Ca2 I1 P1 (R3̄m) by r²SCAN → volume per atom 30 Å^3/atom [measured: volume = 29.75 Å³/atom (diffraction)]
Ag16 Hg7 O32 Ru1 Si8 (P1) by r2SCANh → ρ 7.29 g/cc, ΔE vs. competing phases 95 meV/atom
La1 O1 Sn1 (P4/nmm), (102) slab by r²SCAN → r2SCAN molecular adsorption energy of CH₄ -0.17 eV
Ag16 C1 Ge7 O24 (P1) by HSE06 → volume per atom 14 Å^3/atom
Ag2 Ge1 S3 Te1 Zn1 (P1), neutral Va_Zn by r2SCAN+rVV10 → change in total cell magnetization due to one vacancy 1.12 Bohr magnetons
Ca1 Mg31 P32 Ru32 (Cm) by r²SCAN → calculated energy gap 0.0 eV
TiV4W (C2/m), (010) surface by r²SCAN → surface energy γ 2.6 J/m2
Ag1 B8 C31 Cu8 N32 (Cm) by r2SCANh → calculated energy gap 1.2 eV